Benchmark for PbRe2O8 (P31m)

Volume. Calculations give 15.75 Å³/atom with r²SCAN. Experiment gives 15.33 Å³/atom (diffraction).